DFT results

Formula	Space group	System	Functional	Volume per atom [Å³ per atom]	measured
orthorhombic AlNO₂Zn₂	Cmc2₁	-	HSE06	11.3	-
triclinic La₈O₃₂OsV₇	P1	-	HSE06	14.0	-
orthorhombic CuFe₄₈Sn₁₅	Fmm2	-	r²SCAN	14.0	-
1:2 ordered perovskite Ba₃MgNb₂O₉	-	-	r2SCAN+rVV10	13.6	volume = 13.65 Å³/atom (diffraction)
orthorhombic Mg₂N₃V	Cmc2₁	-	r²SCAN	12.0	-
hexagonal CsDyS₂	P6₃/mmc	-	r2SCAN+rVV10	28.4	-
BaZn2As2	P-3m1	-	r²SCAN	24.1	BaZn2As2 (Pnma): volume = 23.19 Å³/atom (diffraction)
Y2Co15Ga2	R-3m	-	r²SCAN	12.9	-
tetragonal Bi₂CdGe	I4̄2d	-	r2SCAN+rVV10	34.2	-
spinel In₂MgS₄	-	-	r2SCAN+rVV10	22.2	volume = 21.80 Å³/atom (diffraction)
K3Pt6AuB2	R-3m	-	r²SCAN	17.6	-
rutile O₂Ti	-	nonmagnetic calculation	r2SCAN+rVV10	10.3	O2Ti (P42/mnm): volume = 10.41 Å³/atom (diffraction)